DFT results

Formula, Symmetry, Case, Theory, Remark, Result, experimental value
NbV₄MoC₆, P-6m2, -, DFT (PBEsol), -, crystallographic density Dx 6.651 g/cc; mean NN distance 2.122 angstrom; length of lattice vector a 2.872 angstrom; c lattice constant 16.25 angstrom; average distance from the V site to its 6 nearest neighbors 2.116 angstrom, -
Ru₁₁Ir, Pmm2, -, DFT (PBE), -, crystallographic density Dx 13.06 g/cc; mean NN distance 2.654 angstrom; length of lattice vector a 2.721 angstrom; cell parameter along the b axis 12.90 angstrom; c lattice constant 4.721 angstrom; average distance from the Ir site to its 12 nearest neighbors 2.703 angstrom, -
Ti₄CN₃, Pm-3m, +1% uniaxial strain parallel to [110], DFT (PBEsol), -, crystallographic density Dx 5.377 g/cc; mean NN distance 2.108 angstrom; shortest center-to-vertex distance in the C coordination polyhedron 2.108 angstrom; longest C–neighbour distance in the first coordination sphere 2.120 angstrom; average transverse strain -0.220 %, -
rock salt aluminum arsenide, -, -, DFT (PBE), -, crystallographic density Dx 4.537 g/cc; mean NN distance 2.652 angstrom; length of lattice vector a 5.304 angstrom; average distance from the As site to its 12 nearest neighbors 3.201 angstrom, "AlAs (zincblende, F-43m): density = 3.76 g/cm³"
Co₃Fe, P4/mmm, -, DFT (PBE), not the ground state, crystallographic density Dx 8.873 g/cc; mean NN distance 2.476 angstrom; length of lattice vector a 3.515 angstrom; c lattice constant 7.049 angstrom; average distance from the Co site to its 12 nearest neighbors 2.488 angstrom, -
Au₃Fe, C2/m, -, DFT (PBEsol), -, crystallographic density Dx 16.95 g/cc; mean NN distance 2.742 angstrom; length of lattice vector a 9.328 angstrom; cell parameter along the b axis 2.815 angstrom; c lattice constant 4.913 angstrom; conventional unit cell angle β 100.8 °, -
In₄Se₃S, P-3m1, "P-3m1 chemical order, 17% hetero-pairs", r2SCAN+D3(BJ), -, crystallographic density Dx 5.239 g/cc; mean NN distance 2.614 angstrom; length of lattice vector a 3.984 angstrom; c lattice constant 33.58 angstrom, -
VSSe, P3m1, -, PBE+D3(BJ), -, crystallographic density Dx 5.157 g/cc; mean NN distance 2.378 angstrom; length of lattice vector a 3.225 angstrom; c lattice constant 5.792 angstrom; average distance from the V site to its 6 nearest neighbors 2.403 angstrom, -
monoclinic Ga2S3, Cc, -, DFT (PBE), -, crystallographic density Dx 3.422 g/cc; mean NN distance 2.291 angstrom; length of lattice vector a 6.513 angstrom; cell parameter along the b axis 11.46 angstrom; c lattice constant 6.465 angstrom; conventional unit cell angle β 108.6 °, "density = 3.65 g/cm³ (298 K), a = 11.127, b = 6.412, c = 7.038 Å (monoclinic alpha'-Ga2S3, 300 K, powder XRD, on the paper's own axes)"
Sr₂ZrNbO₆, P4/mmm, -, DFT (PBE), -, crystallographic density Dx 5.409 g/cc; mean NN distance 2.215 angstrom; length of lattice vector a 4.117 angstrom; c lattice constant 8.249 angstrom; average distance from the Nb site to its 5 nearest neighbors 2.042 angstrom, -
Ta₃Mo₃C₄Si₂, P-3m1, -, DFT (PBE), -, crystallographic density Dx 10.34 g/cc; mean NN distance 2.246 angstrom; length of lattice vector a 3.131 angstrom; c lattice constant 17.68 angstrom; mean first-shell distance at the Ta site 2.202 angstrom, -
CuCoNi₂, R-3m, -, DFT (PBEsol), -, crystallographic density Dx 9.397 g/cc; mean NN distance 2.441 angstrom; length of lattice vector a 2.462 angstrom; c lattice constant 24.22 angstrom; average distance from the Cu site to its 12 nearest neighbors 2.483 angstrom, -
Ag₅NiSn₂, Pmm2, -, DFT (PBE), -, crystallographic density Dx 9.482 g/cc; mean NN distance 2.854 angstrom; length of lattice vector a 4.705 angstrom; cell parameter along the b axis 5.900 angstrom; c lattice constant 5.270 angstrom; average distance from the Ni site to its 12 nearest neighbors 2.936 angstrom, -
LiLu₂Pt, Fm-3m, +0.8% uniaxial strain parallel to [001], DFT (PBEsol), -, crystallographic density Dx 11.66 g/cc; mean NN distance 2.945 angstrom; shortest center-to-vertex distance in the Pt coordination polyhedron 2.945 angstrom; longest Pt–neighbour distance in the first coordination sphere 2.945 angstrom; average transverse strain -0.249 %, -
NaAgI2O6, Pc, -, DFT (PBEsol), -, crystallographic density Dx 4.833 g/cc; mean NN distance 1.915 angstrom; length of lattice vector a 5.395 angstrom; cell parameter along the b axis 10.15 angstrom; c lattice constant 7.893 angstrom; conventional unit cell angle β 130.1 °, -
CdGa2S4, Fd-3m, -1.2% uniaxial strain along [001], DFT (r2SCAN), -, crystallographic density Dx 4.468 g/cc; mean NN distance 2.461 angstrom; shortest center-to-vertex distance in the S coordination polyhedron 2.455 angstrom; longest S–neighbour distance in the first coordination sphere 2.499 angstrom; average transverse strain 0.532 %, "unstrained CdGa2S4 (defect chalcopyrite, I-4): density = 4.03 g/cm³"